KGaF4 (Pnma): theory against experiment

Volume
- calculated, r2SCAN meta-GGA: 14.47 Å³/atom
- measured: 14.56 Å³/atom (diffraction)